Calculations on Mn2FeAsO6 (R3) with r2SCAN+U yield a density of 5.27 g/cm³ and an energy above competing phases of 31 meV/atom. Calculations on barium iron chromium oxide (Ba₃Fe₄CrO₁₂) (C2) with r2SCAN+U yield a volume of 16.3 Å³/atom. Calculations on AlB2-type MnB2 (P6/mmm) with r2SCAN yield a volume of 7.9 Å³/atom. When it is measured, the volume is 7.93 Å³/atom (diffraction). Calculations on IrCl₂F₄ (P1̄) with r2SCAN yield a net moment of 0.00 μB/atom.